First-principles data

[r2SCAN+D3(BJ)-ATM] ScLu2AlO6 (scandium lutetium aluminum oxide) [C2/m]: volume = 11.0 Å³ per atom
[SevenNet-l3i5 (machine-learned potential)] CdMn2NAs [Cmcm] (remark: doubtful: it relaxed to a cell whose proportions differ from the given one's by over 8%): volume = 14.9 Å³ per atom
[r²SCAN] GaSr2SbO6 [I4/m]: volume = 12.2 Å³ per atom
[GGA-PBEsol] In2AlTe2S2 [Cm]: volume = 24.6 Å³ per atom
[GGA-PBEsol] ordered Fe3Al0.5Ga0.5Si2 [I4/mmm], -1.5% axial strain in the [001] direction: volume = 10.5 Å³ per atom
[r²SCAN] intermetallic Pt2Au [I4/mmm]: volume = 16.0 Å³ per atom
[PET-OMat-S (machine-learned potential)] B27-TiB: volume = 10.7 Å³ per atom; vs expt.: volume = 10.67 Å³/atom (diffraction)
[LAK] Ba2InSbO6 [Fm-3m]: volume = 14.6 Å³ per atom
[GGA-PBEsol] TiAgKRbOF5 [Imm2]: volume = 16.1 Å³ per atom
[r²SCAN] Ag2LaGeSi [I4mm]: volume = 20.3 Å³ per atom
[r²SCAN] Ba4BiTe2I [I4/mmm]: volume = 45.2 Å³ per atom
[r²SCAN] AuSbSn [P4/nmm]: volume = 25.0 Å³ per atom
[GGA-PBEsol] RbScO2 [P63/mmc], at 4.5 GPa: volume = 13.8 Å³ per atom; vs expt.: RbScO2 (P63/mmc) at ambient pressure: volume = 14.63 Å³/atom (diffraction)
[GGA-PBEsol] Zn3PbSTe3 [R3m]: volume = 28.9 Å³ per atom
[SevenNet-0 (machine-learned potential)] CuAg7Ge (copper silver germanide) [Imm2]: volume = 17.4 Å³ per atom
[GGA-PBEsol] BaCu2GaGe (barium copper gallium germanide) [I-4m2]: volume = 19.7 Å³ per atom